Within r2SCAN, the barium strontium platinum telluride BaSr3Pt4Te4 (C2/m) (-1% [010] uniaxial strain) is found to have an a of 19.46 Å, a unit-cell edge length b of 4.575 Å, a c of 8.049 Å, a calculated density of 8.609 g/cm³, an average distance from each atom to its closest neighbor of 2.913 Å and a d_min(Ba–first shell) of 3.496 Å.
InAl3P2SbAs (Cm) (biaxially strained by -2% in the (100) plane) was studied in HSE06, where its a equals 13.66 Å, its unit-cell edge length b equals 4.016 Å, its c equals 6.975 Å, its calculated density equals 4.002 g/cm³, its average distance from each atom to its closest neighbor equals 2.418 Å and its d_min(As–first shell) equals 2.423 Å.
tristrontium tungstate (Fm-3m) (at a pressure of 3 GPa) was studied in r2SCAN, where its a equals 8.453 Å, its calculated density equals 5.968 g/cm³, its average distance from each atom to its closest neighbor equals 2.168 Å and its d_avg (Sr site to first-shell neighbours) equals 2.860 Å.
Cu2ZnSnS4 (Pmn21) (+2.4% biaxial strain in the (010) plane) was studied in HSE06, where its a equals 7.835 Å, its unit-cell edge length b equals 6.546 Å, its c equals 6.482 Å, its calculated density equals 4.390 g/cm³, its average distance from each atom to its closest neighbor equals 2.362 Å and its d_min(Cu–first shell) equals 2.346 Å. Experimentally, unstrained Cu2ZnSnS4 (tetragonal, I-4) has a density of 4.6 g/cm³.
MnFe5Pd2 (Pmmm) was studied in r2SCAN, where its a equals 4.135 Å, its unit-cell edge length b equals 4.191 Å, its c equals 6.108 Å, its calculated density equals 8.582 g/cm³, its average distance from each atom to its closest neighbor equals 2.549 Å and its d_min(Fe–first shell) equals 2.517 Å.
Within r2SCAN, Hg4ZnSeTe4 (I-4m2) (+1% biaxial strain in the (001) plane) is found to have an a of 4.574 Å, a c of 31.63 Å, a calculated density of 7.311 g/cm³, an average distance from each atom to its closest neighbor of 2.755 Å, a d_min(Te–first shell) of 2.689 Å and a longest Te bond length in the first coordination shell of 2.843 Å.
Ti2Mo5Co intermetallic (Pmmm) (+1% [100] uniaxial strain) was studied in PBEsol, where its a equals 3.143 Å, its unit-cell edge length b equals 4.357 Å, its c equals 8.605 Å, its calculated density equals 8.941 g/cm³, its average distance from each atom to its closest neighbor equals 2.620 Å and its d_min(Co–first shell) equals 2.592 Å.
Cr3Rh4 intermetallic (I4/mmm) (biaxially strained by -3% in the (001) plane) was studied in r2SCAN, where its a equals 2.559 Å, its c equals 26.56 Å, its calculated density equals 10.84 g/cm³, its average distance from each atom to its closest neighbor equals 2.550 Å, its d_min(Rh–first shell) equals 2.550 Å and its longest Rh bond length in the first coordination shell equals 2.788 Å.
Within r2SCAN, Al3B4P5As2 (Imm2) (biaxially strained by +1.5% in the (010) plane) is found to have an a of 3.543 Å, a unit-cell edge length b of 3.479 Å, a c of 36.61 Å, a calculated density of 3.156 g/cm³, an average distance from each atom to its closest neighbor of 2.165 Å and a d_min(Al–first shell) of 2.307 Å.
Ga5Al2As5Sb2 (R3m) (+3% [0001] uniaxial strain) was studied in r2SCAN, where its a equals 4.089 Å, its c equals 72.63 Å, its calculated density equals 4.834 g/cm³, its average distance from each atom to its closest neighbor equals 2.513 Å, its d_min(Sb–first shell) equals 2.585 Å and its longest Sb bond length in the first coordination shell equals 2.704 Å.
TaMnCoAl intermetallic (F-43m) was studied in HSE06, where its a equals 5.882 Å, its calculated density equals 10.50 g/cm³, its average distance from each atom to its closest neighbor equals 2.547 Å, its d_min(Al–first shell) equals 2.547 Å and its longest Al bond length in the first coordination shell equals 2.547 Å.
La2Pd2Tl intermetallic (P4/mbm) (at a pressure of 3 GPa) was studied in r2SCAN, where its a equals 7.907 Å, its c equals 3.865 Å, its calculated density equals 9.554 g/cm³, its average distance from each atom to its closest neighbor equals 2.919 Å, its d_min(Pd–first shell) equals 2.810 Å and its longest Pd bond length in the first coordination shell equals 3.122 Å.
Within r2SCAN, Sc3GeN (Pm-3m) is found to have an a of 4.348 Å, a calculated density of 4.476 g/cm³, an average distance from each atom to its closest neighbor of 2.354 Å, a d_min(Sc–first shell) of 2.174 Å and a longest Sc bond length in the first coordination shell of 2.174 Å.
Ba2MnTeO6 (P4/mmm) was studied in r2SCAN, where its a equals 4.064 Å, its c equals 8.403 Å, its calculated density equals 6.619 g/cm³ and its average distance from each atom to its closest neighbor equals 2.167 Å.
Within PBEsol, Mn4N (Pm-3m) (remark: doubtful) is found to have an a of 3.689 Å, a calculated density of 7.731 g/cm³, an average distance from each atom to its closest neighbor of 1.997 Å, a d_min(Mn–first shell) of 1.845 Å and a longest Mn bond length in the first coordination shell of 2.609 Å. In experiments on it, a = 3.865 Å (ε, cubic perovskite type) and the density is 6.76 g/cm³ (X-ray).
Within r2SCAN, Pb2CdSnTe4 (Cmmm) is found to have an a of 9.019 Å, a unit-cell edge length b of 12.78 Å, a c of 4.534 Å, a calculated density of 7.348 g/cm³ and an average distance from each atom to its closest neighbor of 3.165 Å.
MgCdHg4S6 (Cm) (+0.8% uniaxial strain along [100]) was studied in HSE06, where its a equals 7.257 Å, its unit-cell edge length b equals 12.42 Å, its c equals 6.774 Å, its calculated density equals 6.153 g/cm³, its average distance from each atom to its closest neighbor equals 2.517 Å and its d_min(S–first shell) equals 2.456 Å.
Within r2SCAN, SnGe11 (C222) (-1% biaxial strain in the (010) plane) is found to have an a of 5.696 Å, a unit-cell edge length b of 17.37 Å, a c of 5.695 Å, a calculated density of 5.410 g/cm³, an average distance from each atom to its closest neighbor of 2.466 Å and a d_min(Ge–first shell) of 2.451 Å.
Ti2Ni4ZnAl (P-3m1) (-2.4% uniaxial strain along [1-100]) was studied in r2SCAN, where its a equals 3.928 Å, its c equals 7.598 Å, its calculated density equals 6.809 g/cm³, its average distance from each atom to its closest neighbor equals 2.410 Å, its d_min(Zn–first shell) equals 2.364 Å and its longest Zn bond length in the first coordination shell equals 2.394 Å.
Within r2SCAN, the lanthanum zirconium silver nitride LaZrAgN (Cmcm) (biaxially strained by -2% in the (100) plane) is found to have an a of 3.576 Å, a unit-cell edge length b of 19.26 Å, a c of 4.461 Å, a calculated density of 7.611 g/cm³, an average distance from each atom to its closest neighbor of 2.484 Å and a d_min(Zr–first shell) of 2.237 Å.
Within PBEsol, Mn3Zn11 intermetallic (Immm) is found to have an a of 2.656 Å, a unit-cell edge length b of 11.64 Å, a c of 12.62 Å, a calculated density of 7.521 g/cm³, an average distance from each atom to its closest neighbor of 2.520 Å and a d_min(Zn–first shell) of 2.430 Å.
Sn2Ge5Se7 (R-3m) (biaxially strained by +3% in the (0001) plane) was studied in r2SCAN, where its a equals 4.166 Å, its c equals 68.07 Å, its calculated density equals 5.617 g/cm³, its average distance from each atom to its closest neighbor equals 2.890 Å, its d_min(Ge–first shell) equals 2.858 Å and its longest Ge bond length in the first coordination shell equals 2.871 Å.
Within PBEsol, hexagonal Gd2O3 (P-3m1) is found to have an a of 3.706 Å, a c of 5.835 Å, a calculated density of 8.675 g/cm³, an average distance from each atom to its closest neighbor of 2.299 Å, a d_min(O–first shell) of 2.229 Å and a longest O bond length in the first coordination shell of 2.581 Å. In the lab, Gd2O3 (Ia-3) shows a density of 7.61 g/cm³.
CrB-type vanadium monoboride (-2.25% [100] uniaxial strain) was studied in r2SCAN, where its a equals 2.965 Å, its unit-cell edge length b equals 8.042 Å, its c equals 2.975 Å, its calculated density equals 5.783 g/cm³, its average distance from each atom to its closest neighbor equals 2.002 Å and its d_min(B–first shell) equals 1.793 Å. As measured, VB (Cmcm) has a = 3.059, b = 8.046, c = 2.971 Å (polycrystal, X-ray diffraction, on the paper's own axes). As measured, unstrained VB (Cmcm) has a density of 5.6 g/cm³.
Within HSE06+D3, HP1-silicon disulfide is found to have an a of 6.399 Å, a unit-cell edge length b of 7.883 Å, a c of 5.863 Å, a calculated density of 2.133 g/cm³, an average distance from each atom to its closest neighbor of 2.123 Å and a ∠(a, c) of the conventional cell of 103.9 °. As measured, SiS2 (Ibam) has a density of 2 g/cm³.
GaAl3BAs5 (R3m) was studied in r2SCAN, where its a equals 3.900 Å, its c equals 48.09 Å, its calculated density equals 4.216 g/cm³ and its average distance from each atom to its closest neighbor equals 2.341 Å.
Within HSE06, stannic oxide (Fd-3m) is found to have an a of 8.931 Å, a calculated density of 5.621 g/cm³, an average distance from each atom to its closest neighbor of 2.091 Å and a minimum pair distance r_min around Sn sites of 2.091 Å. In the lab, SnO2 (P42/mnm) shows a density of 6.95 g/cm³ (298 K).
Within r2SCAN, silver metasilicate (P212121) (biaxially strained by -0.75% in the (001) plane) is found to have an a of 4.516 Å, a unit-cell edge length b of 6.931 Å, a c of 10.28 Å, a calculated density of 6.027 g/cm³, an average distance from each atom to its closest neighbor of 1.820 Å and a d_min(Ag–first shell) of 2.146 Å. In experiments on Ag2SiO3 (P212121), a = 4.527, b = 7.108, c = 9.959 Å (diffraction, on the paper's own axes). In experiments on unstrained Ag2SiO3 (orthorhombic, P212121), the density is 6.07 g/cm³.
ordered CdS0.125Se0.875 (P3m1) was studied in r2SCAN, where its a equals 4.321 Å, its c equals 28.19 Å, its calculated density equals 5.408 g/cm³ and its average distance from each atom to its closest neighbor equals 2.635 Å.
Within r2SCAN, Cu2SiSe4 (I-42m) (+1.6% biaxial strain in the (110) plane) is found to have an a of 5.434 Å, a c of 10.62 Å, a calculated density of 4.992 g/cm³, an average distance from each atom to its closest neighbor of 2.317 Å, a d_min(Si–first shell) of 2.289 Å and a longest Si bond length in the first coordination shell of 2.300 Å.
BiTeSe3 (P21/m) was studied in r2SCAN, where its a equals 7.043 Å, its unit-cell edge length b equals 4.352 Å, its c equals 10.67 Å, its calculated density equals 5.901 g/cm³, its average distance from each atom to its closest neighbor equals 2.731 Å and its ∠(a, c) of the conventional cell equals 99.17 °.
sodium carbide (I41/acd) was studied in r2SCAN, where its a equals 6.712 Å, its c equals 12.49 Å, its calculated density equals 1.652 g/cm³, its average distance from each atom to its closest neighbor equals 1.925 Å and its minimum pair distance r_min around Na sites equals 2.595 Å. Experiment gives it a = 6.756, c = 12.688 Å (tetragonal) and a density of 1.575 g/cm³ (tetragonal).